First-principles data

monoclinic GeSSe (space group Pc, monoclinic); PET-OMAD-S (machine-learned potential); VRH shear modulus G: 12.60 GPa; E<sub>Hill</sub>: 30.63 GPa; maximum phonon frequency at Γ (simulation cell): 378.7 cm⁻¹; total-energy difference E − E(ordered I212121): 1.155 meV/atom; ν (Hill average): 0.216; polycrystalline longitudinal elastic wave velocity v<sub>l</sub>: 2.928 km s⁻¹
cubic calcium gallium vanadium oxide Ca<sub>2</sub>GaVO<sub>6</sub> (space group Fm-3m, cubic); DFT (r2SCAN); largest on-site spin moment: 0.000 μ_B
orthorhombic cupric selenate (CuSeO<sub>4</sub>) (space group Cmcm, orthorhombic), [100] axis strained uniaxially by +1.5%; DFT (PBEsol); unit-cell edge length a: 5.578 angstrom; length of lattice vector b: 7.987 angstrom; unit cell dimension c: 6.449 angstrom; density: 4.774 g/cc; average nearest-neighbor distance: 1.721 angstrom; shortest bond length from O to its first coordination sphere: 1.663 angstrom
hexagonal intermetallic AgAl (space group P-6m2, hexagonal); TPSS; cell volume per atom: 16 Å³/atom [expt.: AgAl (R-3m): volume 17.18 Å³/atom (diffraction)]
GeSi9 (space group I-4), on the lattice of SnSi9; HSE06@PBE; calculated E<sub>gap</sub>: 1.2 eV
monoclinic barium lead zirconium oxide BaPbZr<sub>2</sub>O<sub>6</sub> (space group Cm, monoclinic), (100) in-plane biaxial strain of -0.75%; SevenNet-l3i5 (machine-learned potential); cell volume per atom: 15 Å³/atom
WMoN (space group R3m), at 6 GPa; SevenNet-l3i5 (machine-learned potential); cell volume per atom: 12 Å³/atom
tetragonal intermetallic PbSn (space group I-4m2, tetragonal), external pressure of 1 GPa; PET-OMat-S (machine-learned potential); cell volume per atom: 30 Å³/atom
rhombohedral ordered ZnS<sub>0.5</sub>Se<sub>0.5</sub> (space group R3m, rhombohedral), [0001] axis strained uniaxially by +1.2%; Stillinger-Weber (force field); energy difference ΔE with respect to the unstrained lattice: 1.064 meV/atom; uniaxial tensile stress (negative in compression): 1.334 GPa
triclinic GeHfO<sub>8</sub>SiSn (space group P-1, triclinic); PET-MAD-S 1.6 (machine-learned potential); cell volume per atom: 10 Å³/atom
rhombohedral strontium titanium trioxide (SrTiO<sub>3</sub>) (space group R3m, rhombohedral), (11-20) in-plane biaxial strain of +2.25%; rigid-ion Morse (force field) (remark: doubtful); cell volume per atom: 12 Å³/atom [expt.: unstrained SrTiO3 (Pm-3m): volume 11.91 Å³/atom (diffraction)]
gamma-gallium monoselenide (space group R3m, rhombohedral), (0001) in-plane biaxial strain of +3%; HSE06@PBE; calculated smallest direct gap: 0.700 eV [expt.: unstrained GaSe (R3m): band gap 2.0 eV]
orthorhombic tin tungsten oxide SnWO<sub>5</sub> (space group Amm2, orthorhombic); LAK; calculated smallest direct gap: 0.951 eV
Co2Pd2Fe (space group R3m); revTPSS; net spin moment: 1.4 μB/atom
cubic zinc monosulfide, under biaxial strain of +1% in the (111) plane, other dimensions fixed; DFT-LDA; energy difference ΔE with respect to the unstrained lattice: 2.457 meV/atom; mean in-plane stress σ<sub>∥</sub> (positive = tensile): 2.050 GPa
monoclinic lithium gallium aluminum oxide Li<sub>2</sub>GaAlO<sub>4</sub> (space group C2/m, monoclinic); RPBE; heat of formation: -2.2 eV per atom
cubic intermetallic Sn<sub>3</sub>Bi<sub>2</sub> (space group Pn-3m, cubic), [111] axis strained uniaxially by +1.5%; DFT (PBE); cell volume per atom: 39 Å³/atom
LaNbO4 (space group P21); DFT (PBE) (remark: doubtful: it includes the strain energy of another functional's geometry); heat of formation: -3.2 eV per atom
monoclinic GeO<sub>4</sub>Pb<sub>3</sub> (space group Cm, monoclinic), external pressure of 3 GPa; rev-vdW-DF2; cell volume per atom: 17 Å³/atom
hexagonal zinc monoxide (ZnO) (space group P6<sub>3</sub>mc, hexagonal); DFT (PBEsol) (remark: doubtful: it includes the strain energy of another functional's geometry); heat of formation: -1.4 eV per atom [expt.: ZnO (zincite, P63mc): formation enthalpy -348.3 kJ/mol, or -1.805 eV/atom (298 K)]
L12 TiNi3 (space group Pm-3m); SevenNet-l3i5 (machine-learned potential); VRH shear modulus G: 73.58 GPa; E<sub>Hill</sub>: 198.9 GPa; elastic modulus C<sub>11</sub>: 294.6 GPa; elastic modulus C<sub>12</sub>: 188.4 GPa; elastic modulus C<sub>44</sub>: 91.53 GPa; ν (Hill average): 0.352
VMo2N3 (space group P-6m2); PET-OMat-S (machine-learned potential); cell volume per atom: 10 Å³/atom
Na2MgGeO4 (space group Pmm2); r2SCAN0; calculated E<sub>gap</sub>: 2.9 eV
hexagonal niobium molybdenum nitride Nb<sub>3</sub>MoN<sub>4</sub> (space group P-6m2, hexagonal); PET-OMat-S (machine-learned potential); lowest optical phonon frequency at Γ (imaginary shown as negative): 126.7 cm⁻¹